Q: What does rVV10 give for C2H4S2 (Pna21) (+2.25% shear strain between [010] and [100])?
A: The τ is 0.059 GPa.

Task: estimate the HSE06 result for CaLu2ZrO6 (R3).
Answer: D_calc 6.977 g/cc, mean nearest-neighbour distance 2.147 angstrom, lattice parameter a 5.645 angstrom, unit cell dimension c 14.93 angstrom and mean distance between the lutetium site and the 6 closest atoms 2.249 angstrom

Q: What does r2SCAN+D3(BJ) give for C14H12Cl6Si2 (P-1) (+0.5% biaxial strain in the (001) plane) (remark: doubtful)?
A: The directionally averaged hole effective mass (harmonic mean) is 5.006 m₀.

Q: What does PET-MAD-S 1.6 (machine-learned potential) give for La4CuAg2In (#166)?
A: The lowest optical phonon frequency at Γ (imaginary shown as negative) is 45.26 1/cm.

Task: estimate the MS-PBEl result for ordered Hf0.5Zr0.5N (#187).
Answer: average DOS within approximately ±0.2 eV of the Fermi level 0.261 states/eV per atom

Task: estimate the r2SCAN+D3(BJ) result for CuSnO2 (#74) (remark: not the ground state; doubtful: the gap is so narrow that the bands may be crossed or inverted).
Answer: calculated electronic band gap 0.13 eV

Q: What does PBEsol give for ordered MnIn0.2Al0.8 (#123)?
A: The D_calc is 6.152 g/cc, the mean nearest-neighbour distance is 2.597 angstrom, the lattice parameter a is 2.779 angstrom, the unit cell dimension c is 17.38 angstrom and the mean first-shell distance ⟨R⟩ for the Mn site is 2.678 angstrom.

Task: estimate the PET-OMat-S (machine-learned potential) result for CrGaAl2 (#139).
Answer: incompressibility 109 GPa

Q: What does PBEsol give for Mn2FeAs (#216) (ε_biax = +3% in the (110) plane) (remark: doubtful)?
A: The magnetic moment per atom is 0.75 μB per atom.

Task: estimate the PBEsol result for YGeTaO6 (#149).
Answer: elastic Debye temperature θD 484.7 K

Q: What does r2SCAN+rVV10 give for Sc2PSbO8 (#65)?
A: The calculated lowest direct band-gap energy E_dir is 1.717 eV.

Q: What does SevenNet-0 (machine-learned potential) give for Nb3CrAl2C2 (#156)?
A: The enthalpy of formation is -0.47 eV/atom.

Q: What does r2SCAN+D3(BJ) give for C3H6N6O5 (#14) (under 3 GPa pressure) (remark: without LO-TO splitting)?
A: The highest Γ-point phonon frequency is 3608 1/cm.

Task: estimate the r²SCAN result for BeSiN2 (#156).
Answer: energy relative to the Pna21 ordering 177.6 meV per atom

Task: estimate the r²SCAN result for Zr5S8 (#166).
Answer: lattice parameter a 7.279 angstrom, unit cell dimension c 17.96 angstrom, D_calc 4.307 g/cc and mean nearest-neighbour distance 2.568 angstrom

Task: estimate the WC result for bcc Sr (ε_biax = +1.5% in the (111) plane).
Answer: calculated electronic band gap 0.00 eV
When unstrained Sr (phase not stated) is measured, the band gap is 0 eV (metallic, no gap).

Task: estimate the r²SCAN result for La3Ag3Sb4 (#220).
Answer: directionally averaged hole effective mass (harmonic mean) 0.536 m₀

Q: What does PBEsol give for Cs2HfF4Br2 (#12)?
A: The lowest optical phonon frequency at Γ (imaginary shown as negative) is 19.56 1/cm.

Task: estimate the PBEsol result for Cs2AuAs (#63) (remark: without LO-TO splitting).
Answer: highest Γ-point phonon frequency 208 1/cm

Task: estimate the rigid-ion Morse (force field) result for Al2TiO5 (#58) (ε_biax = +3% in the (010) plane).
Answer: strain energy per atom 14.11 meV per atom and mean in-plane stress (negative in compression) 6.222 GPa

Task: estimate the GFN1-xTB (tight binding) result for Ga3AlBAs5 (#160).
Answer: incompressibility 71 GPa

Task: estimate the r²SCAN result for γ-TeO2 ([001] axis strained uniaxially by -1%).
Answer: strong-absorption onset (α = 10 μm⁻¹) 3.859 eV, reflectance R at λ = 589 nm 15.45 %, RI at 589 nm 2.295, extinction coefficient κ (λ = 589 nm) 0.000, RI at 193 nm 2.232 and extinction coefficient κ (λ = 193 nm) 1.327
In experiments on unstrained TeO2 (P41212), the refractive index is 2.35.

Task: estimate the MS-B86bl result for HfVSi (#129).
Answer: average DOS within approximately ±0.2 eV of the Fermi level 0.435 states/eV per atom

Q: What does r2SCAN+rVV10 give for PdGeTe3 (#12)?
A: The enthalpy of formation is -0.16 eV/atom.

Task: estimate the PBEsol result for Sc2Mo2BC2 (#1).
Answer: average DOS within approximately ±0.4 eV of the Fermi level 0.477 states/eV per atom

Q: What does PBEsol give for Co3Pt4Cu5 (#156) ([11-20] axis strained uniaxially by -1.5%)?
A: The atomic volume is 12.6 Å3/atom.

Q: What does r²SCAN give for Ba4Ta2O9 (#176)?
A: The atomic volume is 17.7 Å3/atom.
As measured, it has a volume of 17.83 Å³/atom (diffraction).

Q: What does r²SCAN give for CoSn2 (#140) ([100] axis strained uniaxially by +3%)?
A: The average DOS within approximately ±0.2 eV of the Fermi level is 0.446 states/eV per atom, the strain energy per atom is 9.641 meV per atom and the uniaxial stress σ (positive in tension) is 5.680 GPa.

Q: What does r2SCAN50 give for C18H10Cl2O2S2 (#2) (under 4 GPa pressure)?
A: The calculated lowest direct band-gap energy E_dir is 4.170 eV.
When C18H10Cl2O2S2 (P-1) at ambient pressure is measured, the optical gap is 2.08 eV (295 K, optical spectroscopy).

Q: What does M06-HF give for PtSiS (#29)?
A: The calculated lowest direct band-gap energy E_dir is 6.638 eV.

Task: estimate the SevenNet-0 (machine-learned potential) result for SrZrSbPO8 (#8).
Answer: enthalpy of formation -2.44 eV/atom

Task: estimate the PBEsol result for SrLiSb (P63/mmc).
Answer: elastic Debye temperature θD 281.5 K